Simulation summary

| Formula | Symmetry | Case | Method | Remark | Result | lab value |
|---|---|---|---|---|---|---|
| Se | P3121 | - | revPBE+D3 | - | theoretical widest band gap in the vicinity of the Fermi level 0.482 eV; theoretical HOMO-LUMO gap 0.482 eV | band gap 1.74 eV |
| rutile vanadium dioxide | P4₂/mnm | (001)-oriented surface, 5.7 Å film | PBE | - | WF 4.87 eV | VO2 (P21/c): work function 4.81 eV |
| FePd (iron palladium) | P6₃/mmc | (101̄0)-oriented surface, 9.3 Å film | PBEsol | - | net magnetic moment μ 1.61 μ_B/atom | - |
| CrN | I4/mmm | C substituting for N, 1 in 16 | PBEsol | - | electronic density of states near the Fermi level (within about 0.4 eV) 0.662 states/eV per atom; spin polarization near the Fermi level -1.14 %; total spin magnetic moment of the cell 2.3 μB; largest single-site spin moment (m_max) 1.870 μB | - |
| CsRb₅Au₂Ge₈ | Pmm2 | - | LDA | - | electron effective mass m* 0.65 mₑ | - |
| LaNiAlSb | Pmn21 | - | PBE | - | V/N 22.6 Å³/atom | - |
| ordered Ga₀.₄Al₀.₆Sb | C2 | (100)-oriented surface, 14.5 Å film | PBEsol | - | ionisation energy 4.57 eV | - |
| TaS2 | - | Nb substituting for Ta in a sheet, 14.3% Nb | RPBE | - | electronic density of states near the Fermi level (within about 0.4 eV) 0.440 states/eV per atom | - |
| Ga₄TeSeS₂ | - | 2D sheet | r2SCAN | doubtful | ionisation energy 5.80 eV | - |
| HfZr₂N₃ | I4/mmm | - | revTPSS | - | electronic density of states near the Fermi level (within about 0.4 eV) 0.305 states/eV per atom | - |
| Fe₆PtNi | P4/mmm | neutral nickel antisite on the platinum site (Ni_Pt), 32-atom cell | PBEsol | doubtful: the result may have an error that comes from the set-up or the analysis | average nearest-neighbor outward relaxation at the defect site -0.043 Å | - |
| Si₂CGe | P3m1 | (112̄0)-oriented surface, 5.2 Å film | PBE | - | E_surf 0.55 J m-2 | - |
| HfZrSn₂S₈ | Pm | - | r2SCAN+D3(BJ) | - | ΔH_f -1.22 eV atom⁻¹ | - |
| bcc iron | - | - | LDA | - | net magnetic moment μ 2.05 μ_B/atom | saturation moment per atom 2.22 μB (bulk) |
| Li₂IrGa | F4̄3m | (110)-oriented surface, 6.3 Å film | PBEsol | - | E_surf 1.21 J m-2 | - |
| InS | P63/mmc | sheet, 1 layer | PBE0@PBE | - | ionisation energy 7.29 eV | - |
| Sn₃ZnO₄ | Pmm2 | 2D sheet, 2 layers | r2SCAN+D3(BJ) | doubtful | ionisation energy 4.96 eV | - |
| NiPdMn₂ | I4/mmm | - | LAK | not the ground state | electronic density of states near the Fermi level (within about 0.4 eV) 0.283 states/eV per atom; spin polarization near the Fermi level -12.79 %; largest single-site spin moment (m_max) 3.930 μB | - |
| ScMnNi2P2 | Pmc21 | - | PBE | - | net magnetic moment μ 0.57 μ_B/atom | - |
| NbWS₄ | Cm | - | rSCAN | - | theoretical energy band gap 0.00 eV | - |
| Ti₄Al₂CN | P3̄m1 | (101̄0)-oriented surface, 13.1 Å film | PBE | - | E_surf 2.55 J m-2 | - |
| cuprite (cuprous oxide) | - | (111)-oriented surface, 9.9 Å film | PW91 | - | EA 4.43 eV | Cu2O (cuprite, Pn-3m): electron affinity 3.2 eV |
| ordered SnS₁.₅Se₀.₅ | P3m1 | arsenic incorporated on the sulfur sublattice (As_S) (site 2 of 3), under +1% of biaxial strain in the (0001) plane, 1 in 12 | HSEsol | doubtful | theoretical widest band gap in the vicinity of the Fermi level 0.204 eV | - |
| LiAsSe₂ | C2/m | - | r2SCAN | - | ΔH_f -0.62 eV atom⁻¹ | - |
| Pd (palladium) | - | (111)-oriented surface, 11.2 Å film | r2SCAN | - | electronic density of states near the Fermi level (within about 0.2 eV) 2.078 states/eV per atom | - |
| WSeTe | Pnnm | sheet, 1 layer | LDA | - | theoretical energy band gap 1.37 eV | - |
| GaAlAsSb | R3m | (11-20) surface, 6.3 Å film | PET-OMat-S (machine-learned potential) | - | E_surf 0.55 J m-2 | - |
| In₂AlP₂As | Imm2 | (100)-oriented surface, 8.3 Å film | HSE06@PBE | - | theoretical min. direct gap 2.105 eV | - |
| Co₂Ge (dicobalt germanide) | Pnma | - | PBEsol | - | V/N 11.2 Å³/atom | - |
| beta-Ge3N4 | P63/m | - | PBEsol | doubtful: it includes the strain energy of another functional's geometry | ΔH_f -0.21 eV atom⁻¹ | Ge3N4 (phase not stated): formation enthalpy -15.1 kcal/mol (298 K) |
| HfSi₄C₅ | I4̄ | (100)-oriented surface, 3.5 Å film | r2SCAN | - | E_surf 2.80 J m-2 | - |
| Pd6SiGe2 | P-6 | - | r2SCAN | - | electronic density of states near the Fermi level (within about 0.4 eV) 0.216 states/eV per atom | - |